| Crystal | Space group | System | experimental value | Theory | Remark | Result |
|---|---|---|---|---|---|---|
| ZrCuSiAs | No. 129 | - | - | PBE | doubtful: it includes the strain energy of another functional's geometry | ΔE_f -0.62 eV/atom |
| Pd6Ge2Si | P3 | As substituting for Ge (9-fold site), 1 in 6 | - | PBE | - | DOS within ~0.4 eV of E_F 0.192 states/eV per atom |
| GeSi2N4 | No. 6 | Ga(Ge) center (site 1 of 2), sublattice concentration 1/4 | - | PBEsol | - | cell parameter a 7.778 Å; b-axis length 2.968 Å; lattice parameter c 7.783 Å; ⟨d_NN⟩ (dopant site, 4-fold coordination) 1.868 Å; per-atom volume change ΔV/V_0 0.873 % |
| cubic gallium phosphide (110) surface | - | slab thickness = 15.4 Å | surface energy 1.5 J/m² (single crystal, (110) face, indentation bend fracture) | PBEsol | - | surface energy σ 0.89 J m-2 |
| W2FeB2 | No. 71 | - | - | PBE | - | calculated energy gap 0.00 eV |
| face-centered cubic gold | - | - | Poisson's ratio 0.42 (fcc), longitudinal speed of sound 3.24 km/s (polycrystal, 295 K), transverse speed of sound 1.2 km/s (approximate), Debye temperature 170 K (fcc, 298 K) | r2SCAN | - | Poisson's ratio from the Hill-averaged bulk and shear moduli 0.443; aggregate compressional wave velocity V_P 3.094 km/s; polycrystalline transverse sound velocity 0.990 km/s; Debye temperature (elastic) 129.1 K |
| ordered Sn0.5Ge0.25Si0.25 | - | thin (010)-oriented layer, roughly 8 angstroms thick, using the ordered phase's crystallographic axes, outermost germanium atoms replaced by carbon | - | PBEsol | - | mean NN distance 2.227 Å; separation of the outermost nuclei along the surface normal 5.445 Å; distance from a substituted site to the nearest host atom in the film 1.816 Å |
| GaTe | R3m | sheet, 1 layer | - | r2SCAN+D3(BJ) | - | cleaving energy 0.25 J m-2 |
| Te7Se5 | No. 1 | - | - | r2SCAN+D3(BJ)-ATM | doubtful: it relaxed to a cell whose proportions differ from the given one's by over 8% | effective mass of electrons 0.15 mₑ |
| ordered InTe0.5Se0.5 | - | two-dimensional crystal | - | r2SCAN | doubtful | electron affinity (EA) 3.94 eV |
| TiW7 | No. 10 | W(Ti)^0 center, 32-atom host supercell | - | PBE | - | average nearest-neighbor outward relaxation at the defect site -0.011 Å; maximum host-atom displacement 0.018 Å |
| Zr2CrB2 | No. 127 | Hf(Zr) center, sublattice concentration 1/12 | - | PBE | not the ground state | DOS within ~0.4 eV of E_F 0.691 states/eV per atom; degree of spin polarisation around E_F -35.47 %; net spin magnetisation per cell 5.251 μB; maximum site-projected spin moment 1.026 μB |